KPuP2S7 (P21/c): theory against experiment

Volume. Calculations give 24.91 Å³/atom with r2SCAN. Measurements give 24.21 Å³/atom (diffraction).